Computed values

## Ta3WCu4Al4 (space group Cm)
optB88-vdW results
remark: doubtful: it includes the strain energy of another functional's geometry
formation energy: -0.18 eV per atom

## Cs3Au2I (space group C2/c)
r2SCAN+D3(BJ) results
remark: doubtful: it includes the strain energy of another functional's geometry
formation energy: -0.81 eV per atom

## Mg3YScCo2 (space group C2/m)
SevenNet-l3i5 (machine-learned potential) results
formation energy: -0.15 eV per atom

## MnCo5Zn2 (space group I4/mmm)
DFT-PBEsol results
formation energy: 0.03 eV per atom

## CrIrCo2 (space group Cmcm)
DFT-PBEsol results
formation energy: -0.13 eV per atom

## La8IrRuZn6 (space group Cmmm)
DFT-r2SCAN results
formation energy: -0.38 eV per atom

## Ta2NbIn2Se6 (space group R32)
DFT-HSE06 results
remark: doubtful: it includes the strain energy of another functional's geometry
formation energy: -0.84 eV per atom

## Ta4C2SbAs (space group P-6m2)
SevenNet-0 (machine-learned potential) results
formation energy: -0.53 eV per atom

## PdIn3 (space group Cmcm)
DFT-r2SCAN results
formation energy: -0.33 eV per atom

## Co3NiSe8 (space group C2/m)
r2SCAN+rVV10 results
formation energy: -0.33 eV per atom

## 3R-WS2
rev-vdW-DF2 results
formation energy: -0.97 eV per atom
measured: WS2 (P63/mmc): formation enthalpy -259.4 kJ/mol (thermochemical tables)

## K3RbLi4Te4 (space group I4mm)
DFT-r2SCAN results
formation energy: -1.26 eV per atom

## Ga3NPSb (space group Imm2)
DFT (LDA) results
formation energy: -0.13 eV per atom

## Y4In5Se3 (space group C2/m)
DFT-r2SCAN results
formation energy: -1.04 eV per atom

## Y5Te (space group P4/mmm)
DFT-r2SCAN results
formation energy: -0.42 eV per atom

## Cs2TaCl4I2 (space group I4/mmm)
r2SCAN+SOC results
formation energy: -1.71 eV per atom

## ordered In0.125Ga0.875Sb (space group Fmm2)
DFT-HSE06 results
formation energy: -0.24 eV per atom

## CaMgCu (space group P4/nmm)
PET-MAD-S 1.6 (machine-learned potential) results
formation energy: -0.09 eV per atom

## Y2ScN3 (space group P-3m1)
DFT-PBEsol results
formation energy: -1.87 eV per atom

## TiNb2TaC4 (space group P4/mmm)
DFT (LDA) results
remark: doubtful: it includes the strain energy of another functional's geometry
formation energy: -0.75 eV per atom

## Sr4Ir2O9 (space group P-3m1)
DFT-PBEsol results
formation energy: -1.95 eV per atom

## Hf2PtAu (space group P21/m)
DFT-r2SCAN results
formation energy: -0.88 eV per atom

## NiSi (space group C2/m)
DFT-PBEsol results
formation energy: -0.50 eV per atom
measured: NiSi (Pnma): formation enthalpy -85.3 kJ/mol (298 K)

## Sc6Mn3AlGa2C3 (space group C2/m)
DFT-PBEsol results
formation energy: -0.53 eV per atom

## MnFe4Pt4Ni (space group P4mm)
DFT (LDA) results
remark: not the ground state
formation energy: -0.07 eV per atom

## Ag2Cu3Al2 (space group C2/m)
MACE-MPA-0 (machine-learned potential) results
formation energy: -0.11 eV per atom

## Na4Lu4SeS7 (space group R3m)
PET-OMAD-S (machine-learned potential) results
formation energy: -1.69 eV per atom

## BaNi3Ga2 (space group P-1)
vdW-DF results
remark: doubtful: it includes the strain energy of another functional's geometry
formation energy: -0.27 eV per atom

## Ca6SeTeS4 (space group C2)
DFT-r2SCAN results
formation energy: -2.31 eV per atom

## LaRhGa (space group P4/nmm)
PET-MAD-S 1.6 (machine-learned potential) results
formation energy: -0.83 eV per atom

## Ga5P2AsSb2 (space group Imm2)
MACE-MPA-0 (machine-learned potential) results
formation energy: -0.27 eV per atom

## VNbO4 (space group P-421m)
DFT-PBEsol results
formation energy: -2.62 eV per atom